| Formula | Space group | Theory | Calculated E$_g$ [eV] | experimental value |
|---|---|---|---|---|
| normal spinel ZnFe$_2$O$_4$ | - | vdW-DF2 | 0.33 | band gap 1.92 eV (spinel) |
| strontium magnesium tin selenide SrMgSnSe$_4$ | Fdd2 | AM05 | 1.87 | SrMgSnSe4 (orthorhombic): band gap 1.8 eV |
| cubic BaTiO$_3$ | Pm$\bar{3}$m | r²SCAN | 2.17 | band gap 3.41 eV (thermal gap from high-temperature equilibrium conductivity (above 600 C), conductivity minimum vs PO2) |
| cesium mercury sulfide Cs$_2$Hg$_3$S$_4$ | Ibam | optB86b-vdW | 1.80 | band gap 2.81 eV (direct) |
| hexagonal La$_2$O$_3$ | P$\bar{3}$m1 | PBE0 | 6.03 | band gap 6.0 eV (approximate) |
| ThOTe | P4/nmm | rVV10 | 0.41 | optical gap 1.45 eV (at an unstated temperature, by optical absorption, on a single crystal) |
| indium telluride In$_2$Te$_3$ | Imm2 | GGA-PBEsol | 0.09 | In2Te3 (sphalerite, F-43m): band gap 1.04 eV |
| LaCuOTe | P4/nmm | SCAN | 1.36 | band gap 2.31 eV (293 K, optical absorption edge) |